Crystal	Space group	System	Functional	Remark	Result	measured
tetragonal HfRh₂Au	P4/mmm	-	r²SCAN	-	modulus of elasticity in shear 105 GPa; modulus of elasticity 272 GPa	-
Pr5As4S	I4/m	-	r²SCAN	-	bulk modulus K 76 GPa	-
trigonal LiMgAlF₆	P321	-	r2SCAN+rVV10	-	V/N 9.8 Å³/atom	-
monoclinic CaMoN₃	C2/m	-	r²SCAN	-	bulk modulus K 113 GPa	-
Li2Ga7	R3m	-	r²SCAN	-	modulus of elasticity in shear 44 GPa; modulus of elasticity 105 GPa	-
orthorhombic Ca₅Sn₂As₆	Pbam	gap: G0W0, wavelength: 248, period: 100, width: 30, height: 150	r2SCAN with the gap of G₀W₀@r2SCAN, with independent particles	-	optical constant n of the film at a wavelength of 248 nm 2.48; optical constant k of the film at 248 nm 2.38	-
Y6C2O2N	C2/m	(131) surface	r²SCAN	-	surface formation energy 1.07 J m⁻²	-
Ti5VC3	C2/m	-	r2SCAN, from the optical spectrum	-	free-carrier plasma frequency ωp 2.63 eV	-
spinel CuCr₂Te₄	-	-	r²SCAN	-	V/N 25.1 Å³/atom	-
hexagonal La₅Pb₃C	P6₃/mcm	-	r²SCAN	the magnetic order is undecided	maximum local magnetic moment 0.13 μB; volume magnetization μ0M 0.05 T; abs((N_↑ − N_↓)/(N_↑ + N_↓)) at EF 46 %	-
KAlSb4	Pnma	-	HSE06	-	V/N 33.6 Å³/atom	-
triclinic TlSnSe₃	P1̄	-	r2SCAN+rVV10	-	modulus of elasticity in shear 9 GPa; modulus of elasticity 24 GPa	-
rhombohedral MgHgO₂	R3̄m	-	HSEsol	-	net magnetic moment μ 0.00 μB per atom	-
tetragonal HfTaSe	P4/nmm	-	Eliashberg theory (on r2SCAN's linear response, with PBEsol's spin-orbit correction)	-	Sommerfeld coefficient γ (r2SCAN, SOC-corrected where applicable) 9.85 mJ/(mol K²); Tc (anisotropic Eliashberg, r2SCAN, any SOC correction included) 5.7 K; λ 0.76; isotropic Eliashberg Tc 5.0 K; r2SCAN London penetration depth λL in the clean limit, including any SOC correction 80 nm; ξ0 (clean limit, r2SCAN + any SOC correction) 49 nm	-
trigonal RhAuBi₂	P3̄m1	-	r²SCAN	-	bulk modulus K 96 GPa	-
Zr2Zn	I4/mmm	-	GGA-PBEsol	-	calculated Eg 0.00 eV	-
monoclinic Cu₂SiS₃	-	-	DD-RSH-CAM with spin-orbit coupling	-	calculated DD-RSH-CAM minimum direct gap minus fundamental gap 0.00 eV	-
Ta3Nb2	I4/mmm	(107) surface	r²SCAN	-	workfunction 4.35 eV	-
cubic Zr₃TlO	Pm3̄m	-	r²SCAN	-	ΔEf -1.13 eV per atom	-
tetragonal LaAsO₄	I4₁/amd	-	DD-r2SCANH with spin-orbit coupling	-	calculated Eg 7.72 eV	-
orthorhombic ZnZr₆N₄	Cmcm	(001) surface	r²SCAN	-	surface formation energy 2.04 J m⁻²	-
orthorhombic Si₂Se	Cmcm	-	r2SCAN+rVV10	-	net magnetic moment μ 0.00 μB per atom	-
orthorhombic Y₄AuTe₃	Cmmm	-	r2SCAN+rVV10	-	density ρ 6.82 g/cm³; decomposition energy ΔEd (compound minus competing phases) 31 meV atom⁻¹; cohesive energy 5.00 eV per atom; N(EF) 0.62 per eV per atom	-
rhombohedral Na₂Ta₄O₁₁	R3̄c	-	r²SCAN	-	calculated Eg^dir 4.13 eV	smallest direct gap = 4.5 eV (powder, UV-vis diffuse reflectance)